DFT results

Within r2SCAN meta-GGA, the triclinic Ca4HfN4(01-1) surface (P-1) is found to have an E_vac − E_VBM of 2.4 eV.
the tetragonal Be2MoTa2(201) surface (P4/mbm) was studied in r2SCAN meta-GGA, where its workfunction equals 4.8 eV.
UNiRu2 (P4/mmm) was studied in r2SCAN meta-GGA, where its theoretical band-gap energy equals 0.0 eV.
Within r2SCAN meta-GGA, monoclinic AgCo24Ir7Sc16 (C2/m) is found to have a density ρ of 8.57 g/cm³, a formation energy ΔE_cp relative to the most competing phases of 39 meV atom⁻¹, a cohesive energy of 5.25 eV atom⁻¹ and a DOS(E_F) of 0.53 per eV per atom.
Within r2SCAN meta-GGA, BaSrCeBiO6 (P-1) is found to have a bulk elastic modulus of 117 GPa.
Within DFT (PBEsol), orthorhombic GeSc (Cmcm) is found to have a net spin moment of 0.0 μB/atom.
The point defect Ag_i in wurtzite GaN (P63mc) was studied in a hydrogen-like model (on r2SCAN's band mass) (remark: a hydrogen-like estimate), where its DD-RSH-CAM donor ionization energy equals 0.03 eV.
PrPaO4 (I41/amd) was studied in r2SCAN meta-GGA (remark: 4f moments left out), where its net spin moment equals 0.0 μB/atom.
Within r2SCAN+rVV10, orthorhombic Ag2CaTe2 (Pnma) is found to have a volume of 27 Å^3/atom.
RbSeS4 (P-1) was studied in HSE06 hybrid DFT, where its theoretical direct band gap equals 1.84 eV and its theoretical E_g^SOC equals 1.78 eV.
Within r2SCAN+rVV10, monoclinic Ag3P2S8Y (C2/c) is found to have a volume of 22 Å^3/atom.
The (130) surface of Mn3V2O8 (Cmce) was studied in r2SCAN+U+rVV10, where its surface energy per unit area equals 0.9 J/m².
Within r2SCAN meta-GGA, La2SbO2 (I4/mmm) is found to have a density ρ of 6.21 g/cm³, a formation energy ΔE_cp relative to the most competing phases of 17 meV atom⁻¹, a cohesive energy of 6.17 eV atom⁻¹ and a DOS(E_F) of 0.17 per eV per atom.
Within r2SCAN meta-GGA, the rhombohedral Ga5NSr6(10-14) surface (R-3c) (remark: on (10−14), N next to Sr, H to Ga and Sr) is found to have a NH3 dissociated-state energy with the fragments next to each other (r2SCAN meta-GGA) of -1.94 eV.
Within r2SCAN+rVV10, orthorhombic CuIn2Y (Cmcm) is found to have an E_f of -0.5 eV atom⁻¹.
the cubic MgSe4Y2(100) surface (Fd-3m) was studied in r2SCAN meta-GGA, where its E_vac − E_VBM equals 5.8 eV.
monoclinic Bi5O12Ru2 (C2/m) was studied in r2SCAN meta-GGA, where its volume equals 14 Å^3/atom.
the orthorhombic CuGaPd4(131) surface (Cmmm) was studied in RPA, on RPBE's structures, where its RPA adsorption energy of H equals -0.47 eV, its CO adsorption energy (RPA) equals -1.17 eV and its RPA relative adsorption energy E_ad(H) − E_ad(CO) equals 0.71 eV.
Within r2SCAN meta-GGA, B2 CoGa (Pm-3m) (spin polarization neglected) is found to have a density ρ of 9.29 g/cm³, a cohesive energy of 3.94 eV atom⁻¹ and a DOS(E_F) of 0.48 per eV per atom.
orthorhombic BiCa2CrO6 (Cmc21) was studied in r2SCAN+rVV10, where its bulk elastic modulus equals 82 GPa.
Within r2SCAN meta-GGA, the (10-12) surface of Ba8Nb7O24 (P-3m1) is found to have a r2SCAN E_ads(CH4, molecular) of -0.13 eV.
orthorhombic ErPtSm (Pnma) was studied in r2SCAN meta-GGA (remark: 4f levels left out), where its theoretical band-gap energy equals 0.0 eV.
Within r2SCAN+U, monoclinic Mo2O11V2 (C2/c) is found to have an E_f of -2.0 eV atom⁻¹.
Within r2SCAN+rVV10, rock-salt BaS (Fm-3m) is found to have a density ρ of 4.31 g/cm³, a formation energy ΔE_cp relative to the most competing phases of -327 meV atom⁻¹ and a cohesive energy of 5.10 eV atom⁻¹. In experiments on BaS (Fm-3m), the density is 4.25 g/cm³ and the cohesive energy is 918 kJ/mol (heats of formation).
Within r2SCAN+rVV10, zinc-blende MgSe (F-43m) is found to have a self-trapped hole (STH) level above E_v of 0.68 eV and a self-trapped hole (STH) binding energy of 0.115 eV.
hexagonal Ni5Sc (P6/mmm) was studied in r2SCAN meta-GGA, where its volume equals 12 Å^3/atom. In experiments on it, the volume is 12.34 Å³/atom (diffraction).
Within the study of adsorption in HSE06 (starting from r2SCAN's structures), the orthorhombic NiSi2Zr(131) surface (Cmcm) is found to have a hybrid-DFT (HSE06) adsorption energy for *H of -0.28 eV.
trigonal As2Ge5Te8 (P-3m1) was studied in r2SCAN+rVV10, where its E_f equals 0.0 eV atom⁻¹.
Within the study of adsorption in HSE06 (starting from r2SCAN's structures), the monoclinic CuSb3Sn2(11-1) surface (Cc) (remark: at this coverage; on one of two sides that nearly tie) is found to have a HSE06 adsorption energy of H relative to that of N of -1.74 eV.
Within HSE06, as a correction to r2SCAN+rVV10, the rhombohedral AsGaSZn(11-20) surface (R3m) (against: ZnS) is found to have a HSE06-calculated ionization energy (IE) of 5.51 eV and an electron affinity (EA) from the HSE06 hybrid functional of 3.47 eV.
tetragonal Si3Sr2Zn5 (P4mm) was studied in RPBE (remark: +0.21 eV on another face), where its N adsorption energy (RPBE) equals -0.31 eV.
MnHAsO4·H2O (P21) was studied in r2SCAN+U+rVV10, where its E_f equals -1.4 eV atom⁻¹.